According to r²SCAN+D3(BJ)-ATM, Sr2ZnO2I2 (space group C2/m) has a hole effective mass (harmonic mean over directions) of 1.366 m_e. At the DFT-HSE06 level, La2Al2Se (space group No. 166) shows a lowest zone-center optical phonon frequency (negative if imaginary) of 99.14 1/cm. At the PET-OMat-S (machine-learned potential) level, Sc2TiZnN (space group No. 123) shows a VRH shear modulus G of 84.07 GPa, a Young's modulus (Voigt–Reuss–Hill average) of 203.8 GPa, an elastic tensor component C11 of 237.9 GPa, an elastic tensor component C12 of 42.89 GPa, an elastic tensor component C13 of 61.53 GPa and an elastic tensor component C33 of 255.6 GPa. At the optB86b-vdW+SOC level, MoCd4 (space group No. 229) shows a DOS within ~0.2 eV of EF of 0.783 states/eV per atom, a largest on-site spin moment of 1.705 Bohr magnetons and a maximum absolute local orbital moment of 0.017 Bohr magnetons. At the DFT-PBEsol level, LaAl2SiSn (space group No. 156) shows a DOS within ~0.2 eV of EF of 0.399 states/eV per atom, a VRH shear modulus G of 26.38 GPa, a Young's modulus (Voigt–Reuss–Hill average) of 69.95 GPa, an elastic tensor component C11 of 101.3 GPa, an elastic tensor component C12 of 42.17 GPa and an elastic tensor component C13 of 53.20 GPa. At the MACE-MPA-0 (machine-learned potential) level, Cd3In2GaSb3S3 (space group No. 8) shows a formation enthalpy of -0.35 eV per atom. At the DFT-HSE06 level, Co2IrSi3 (space group No. 123) (remark: without LO-TO splitting) shows a highest optical phonon frequency at Γ of 481 1/cm. At the DFT-PBEsol level, Cu2HgSiSSe3 (space group No. 8) shows a bulk modulus of 72 GPa. According to DFT (LDA), HfTiAu2 (space group No. 99) has a DOS within ~0.2 eV of EF of 0.509 states/eV per atom and a ⟨vF⟩ of 4.453 10⁵ m/s. At the PET-OMat-S (machine-learned potential) level, zinc-blende CdTe (space group F-43m) (remark: without LO-TO splitting) shows a highest optical phonon frequency at Γ of 129 1/cm. In the lab, CdTe (F-43m) shows a highest zone-centre phonon of 141 cm⁻¹ (Raman scattering). According to DFT-HSE06, Rb2KIrCl6 (space group No. 87) (remark: doubtful) has a hole effective mass (harmonic mean over directions) of 5.380 m_e. At the DFT (LDA) level, ScRu6P4 (space group No. 187) shows a DOS within ~0.4 eV of EF of 0.482 states/eV per atom. At the WC level, CdAu2Sn (space group No. 225) shows a volume per atom of 20.0 Å³ per atom. At the vdW-DF3-opt2 level, HgBe4Se4Te (space group No. 44) shows a theoretical bandgap energy of 1.30 eV. According to OFR2, TiPdNiSn (space group No. 216) has a DOS within ~0.2 eV of EF of 0.632 states/eV per atom and a ⟨vF⟩ of 3.345 10⁵ m/s. According to DFT-PBEsol, Ba2Ag2S3O (space group No. 69) (remark: doubtful: the cell and its end members may not have kept one structure) has an enthalpy of mixing ΔH_mix from the P4/mmm end members BaAgO2 and BaAgS2 of 83.85 meV per atom.